Simulation summary

Within HSE06@PBE, monoclinic SnGeSi4N8 (Pm) (ε_[001] = -1.5%, uniaxial) is found to have a calculated band gap of 4.2 eV.
Within PBEsol, orthorhombic Sn2GeSiO8 (Cmmm) (ε_[001] = +2.4%, uniaxial) is found to have a calculated band gap of 1.3 eV.
Within GW (G₀W₀@PBE), half-Heusler ScNiSb is found to have a calculated band gap of 0.7 eV. As measured, ScNiSb (F-43m) has a band gap of 0.38 eV (Arrhenius fit of resistivity).
Within HSE06, a 2D sheet of ScGe2SbSe5 (+1.5% in-plane biaxial strain) is found to have a calculated band gap of 1.0 eV.
Within LDA, GePb3 (P-4m2) is found to have a calculated band gap of 0.0 eV.
Within GW (G₀W₀@PBE), tetragonal Al4PSbAs2 (I-4) is found to have a calculated band gap of 1.7 eV.
Within PBE, tetragonal NaLaTi2O6 (P4/mmm) is found to have a calculated band gap of 1.9 eV.
Within PBE, hexagonal RhCo (P-6m2) (biaxially strained by +3% in the (0001) plane) is found to have a calculated band gap of 0.0 eV.
tetragonal In2GaAlN4 (I-4) ((001) biaxial strain, ε_∥ = +3%, ε_⊥ = 0) was studied in PBE0@PBE, where its calculated band gap equals 2.2 eV.
BeTe2 (Pa-3) was studied in PBEsol0, where its calculated band gap equals 1.1 eV.
Within r2SCAN+D4, rhombohedral Sb2Te3 (R-3m) is found to have a calculated band gap of 0.3 eV. Experiment gives it a band gap of 0.3 eV (300 K).
Within PBE, rhombohedral Fe2Ni3 (R-3m) (biaxially strained by +1.5% in the (0001) plane) is found to have a calculated band gap of 0.0 eV.
tetragonal PbTiO3 (P4mm) (+3.6% uniaxial strain along [001], other dimensions held) was studied in HSE06, where its calculated band gap equals 3.3 eV.
Within HSE06@PBE, trigonal GeBi4Te7 (P-3m1) is found to have a calculated band gap of 0.7 eV. In the lab, it shows a band gap of 0.21 eV (electrical resistivity).
Within HSE06@PBE, RbOH (Cmcm) (+3% shear strain between [010] and [001]) is found to have a calculated band gap of 4.9 eV.
Within GLLB-SC, Ge3Si3N8 (P-6) (-0.5% uniaxial strain along [0001]) is found to have a calculated band gap of 5.1 eV.
Within PBEsol, rhombohedral YIn2AlO6 (R3) is found to have a calculated band gap of 2.5 eV.
Within LDA, trigonal ordered SbTe0.5Se0.5 (P3m1) (remark: doubtful: the gap is so narrow that the bands may be crossed or inverted) is found to have a calculated band gap of 0.0 eV.
orthorhombic Pd3Cu (Pmmm) was studied in WC, where its calculated band gap equals 0.0 eV.
α-V2O5 (Pmmn) was studied in PBE0, where its calculated band gap equals 4.1 eV. Measurements on V2O5 (Pmmn) find a band gap of 2.23 eV.
Within PBEsol, rhombohedral Sc2Pt8GaSb (R3m) (at a pressure of 6 GPa) is found to have a calculated band gap of 0.0 eV.
PtNi5 (P2/m) was studied in PBE, where its calculated band gap equals 0.0 eV.
Within PBEsol, TiTaSiGe (Pmm2) (+2% uniaxial strain along [010], other dimensions held) is found to have a calculated band gap of 0.0 eV.
Within PW91, trigonal FePtNi (P3m1) (biaxially strained by -2% in the (0001) plane) is found to have a calculated band gap of 0.0 eV.
LaAlGa2O6 (R3) was studied in PBEsol, where its calculated band gap equals 3.0 eV.
A 2D sheet of W2MoS3Se3 was studied in HSE03, where its calculated band gap equals 2.0 eV.
Within r²SCAN, tetragonal KScNb2O6 (P4/mmm) is found to have a calculated band gap of 0.0 eV.
chalcopyrite CuAlS2 (ε_[100] = +2%, uniaxial) was studied in PBEsol, where its calculated band gap equals 1.5 eV. When unstrained CuAlS2 (chalcopyrite, I-42d) is measured, the band gap is 3.5 eV (298 K).
YAgOS (I-4m2) was studied in PW91, where its calculated band gap equals 0.0 eV.
rhombohedral In2RuFeO6 (R3) (lattice parameters set to Bi2RuFeO6 values) was studied in WC (remark: doubtful), where its calculated band gap equals 0.0 eV.
Within GW (G₀W₀@PBEsol), trigonal CdZnSeTe (P3m1) is found to have a calculated band gap of 1.3 eV.
Within PBEsol, monoclinic NiAl5 (C2/m) is found to have a calculated band gap of 0.0 eV.